First-principles data

Within DFT-r2SCAN, USr3N4 (P2/c, no. 13) is found to have an atomic volume of 17.2 A^3/atom.
PtNiFe4 (Pmmm, no. 47) was studied in DFT-r2SCAN, where its atomic volume equals 12.5 A^3/atom.
Li2NaAsS4 (Pmn21, no. 31) was studied in DFT-r2SCAN, where its atomic volume equals 21.8 A^3/atom.
Within DFT-r2SCAN, SnAu (P21/m, no. 11) is found to have an atomic volume of 22.1 A^3/atom. Experimentally, SnAu (P63/mmc) has a volume of 22.35 Å³/atom (diffraction).
Within DFT-r2SCAN, SrGaAl (P4/nmm) is found to have an atomic volume of 24.9 A^3/atom.
CrRu5Si4 (P4/mmm) was studied in DFT-r2SCAN, where its atomic volume equals 12.6 A^3/atom.
Within DFT-r2SCAN, Zn2CuSr (R-3m, no. 166) is found to have an atomic volume of 21.6 A^3/atom.
Within r²SCAN+rVV10, MoKRbS4 (P21/m, no. 11) is found to have an atomic volume of 28.4 A^3/atom.
GaSc2Y (P4/mmm, no. 123) was studied in DFT-r2SCAN, where its atomic volume equals 23.9 A^3/atom.
CaCuW2O8 (P-1) was studied in r²SCAN+U, where its atomic volume equals 12.6 A^3/atom.
Within r²SCAN+U, V5Ti3MgO16 (P1, no. 1) is found to have an atomic volume of 10.9 A^3/atom.
Cu3K4O6 (C2/m, no. 12) was studied in DFT-r2SCAN, where its atomic volume equals 16.4 A^3/atom.
Within DFT-r2SCAN, Ru2SrRb2O7 (I4/mmm, no. 139) is found to have an atomic volume of 14.1 A^3/atom.
RhPtTe3 (R-3m, no. 166) was studied in r²SCAN+rVV10, where its atomic volume equals 23.6 A^3/atom.
Bi2Y5Sb2 (Cmce, no. 64) was studied in r²SCAN+rVV10, where its atomic volume equals 28.8 A^3/atom.
SnNi4Lu (F-43m, no. 216) was studied in DFT-r2SCAN, where its atomic volume equals 13.8 A^3/atom. When it is measured, the volume is 14.18 Å³/atom (diffraction).